Simulation summary

La-Rh-In compound LaRhIn$_2$ (No. 63)
functional: r²SCAN
magnetization M: 0.00 μ_B/atom

scandium antimonide (Sc$_{32}$Sb$_{31}$) (No. 229), no spin
functional: r²SCAN
calculated energy gap: 0.00 eV

CaHf(PO$_4$)$_2$ (No. 12)
functional: r²SCAN
E$_f$: -3.05 eV atom⁻¹

LaMgI5 (Cmcm)
functional: HSE06
calculated energy gap: 2.65 eV

Li3YCu8 (P3m1)
functional: r²SCAN
density ρ: 6.04 g/cm³
energy relative to competing phases: 18 meV per atom
cohesive energy E$_c$: 3.43 eV atom⁻¹
DOS at the Fermi level: 0.40 per eV per atom

huntite-type TbGa$_3$(BO$_3$)$_4$
functional: HSE06
remark: 4f levels left out
calculated minimum vertical gap between the valence and conduction bands: 6.98 eV
calculated E$_g$^SOC: 6.70 eV

cubic ZrO2 (Fm-3m)
functional: r²SCAN+rVV10
V/N: 10.9 Å^3/atom
measured: volume 11.34 Å³/atom (diffraction)

Nb-Pt-Au compound Nb$_6$PtAu (No. 200)
functional: r²SCAN
density ρ: 11.25 g/cm³
energy relative to competing phases: 12 meV per atom
cohesive energy E$_c$: 6.26 eV atom⁻¹
DOS at the Fermi level: 1.25 per eV per atom

zirconium iron silicide (Zr$_2$Fe$_3$Si) (No. 194), neutral missing Fe atom (V$_{\mathrm{Fe}}$)
functional: r²SCAN
total magnetic moment change ΔM upon vacancy formation: -1.15 μB

mercury beryllium selenide (Hg$_3$BeSe$_4$) (No. 215)
functional: HSE06
calculated minimum vertical gap between the valence and conduction bands: 0.89 eV
calculated E$_g$^SOC: 0.77 eV

CuGeAsS (No. 160), temperature: 300, bands: hse06, doping: 20
functional: Boltzmann transport at a constant relaxation time (r²SCAN's bands fitted to HSE06's, with spin-orbit coupling)
S (n-type, 10²⁰ cm⁻³, 300 K, constant τ): -84 μV/K
electron m*$_{cond}$ at n = 10²⁰ cm⁻³ and 300 K: 0.21 m_e
N$_v$*K* for electrons (n = 10²⁰ cm⁻³, T = 300 K): 5.4
peak thermoelectric power factor (PF) for electrons at 300 K with a constant relaxation time of 10 fs: 9.2 μW/(cm K²)
n-type PF_max (best axis, 300 K, τ = 10 fs): 10.0 μW/(cm K²)
n-type PF_best/PF_worst at 300 K and the optimal doping for the best axis: 1.4

Zr-Cu-Ag compound ZrCu$_4$Ag (No. 216), (210) surface plane
functional: r²SCAN
specific surface energy: 1.93 J m-2